Within SOGGA11, Ti6ZnBi2 in P-62m is found to have a volume of 19.7 Å³ per atom.

TiCo6Ge6 in P6/mmm (-2.25% uniaxial strain along [0001]) was studied in vdW-DF, where its volume equals 13.7 Å³ per atom.

IrNi12Ga3 in P4/mmm was studied in DFT (PBEsol), where its volume equals 11.2 Å³ per atom.

Within r2SCAN meta-GGA, perovskite LaLuO3 is found to have a volume of 14.7 Å³ per atom.

SrPb2SnTe3S in Pm, #6 (-2% uniaxial strain along [100]) was studied in HSE06 hybrid DFT, where its volume equals 33.3 Å³ per atom.

Within MACE-MPA-0 (machine-learned potential), GaAlTe2 in I4/mcm, #140 is found to have a volume of 29.0 Å³ per atom.

Co6Al in R-3, #148 (at 3 GPa) was studied in SevenNet-l3i5 (machine-learned potential), where its volume equals 11.2 Å³ per atom.

YTiTaO6 in P-31c was studied in DFT (PBEsol), where its volume equals 12.3 Å³ per atom.

Within r2SCAN meta-GGA, Sr4O3 in R-3m, #166 (at 4 GPa) is found to have a volume of 20.1 Å³ per atom.

Within optPBE-vdW, TiAu6Sn in C2/m, #12 is found to have a volume of 18.9 Å³ per atom.

Pb6SnSTe6 in R3m, #160 was studied in PET-OMAD-S (machine-learned potential), where its volume equals 31.9 Å³ per atom.

Within r2SCAN+D3(BJ), SiH3F2NOS in P-1, #2 (at 0.5 GPa) is found to have a volume of 12.6 Å³ per atom.

Within DFT (PBEsol), BaAl4S7 in C2/c, #15 is found to have a volume of 24.7 Å³ per atom. When BaAl4S7 (Pmn21) is measured, the volume is 22.61 Å³/atom (293 K, diffraction).

Within HSE06+D3(BJ), C4H4TlI3N2 in P-1, #2 (+0.75% uniaxial strain along [010]) is found to have a volume of 20.1 Å³ per atom.

Within r2SCAN meta-GGA, CaMoO4 in P4/nbm, #125 is found to have a volume of 12.9 Å³ per atom. In the lab, CaMoO4 (I41/a) shows a volume of 12.99 Å³/atom (298 K, diffraction).

VRh in P4/mmm, #123 (+2% uniaxial strain along [100]) was studied in DFT-LDA, where its volume equals 13.0 Å³ per atom. Experiment gives unstrained VRh (P4/mmm) a volume of 13.58 Å³/atom (diffraction).